Benchmark for Eu2In (Pnma)

Net moment: calculated: PBE 0 μB/atom; r2SCAN 0 μB/atom | expt.: 4.8 μB (saturation moment per atom, Co2Si type, 5 K)
Volume: calculated: r2SCAN 33.81 Å³/atom; PBE 33.71 Å³/atom | expt.: 35.63 Å³/atom (diffraction)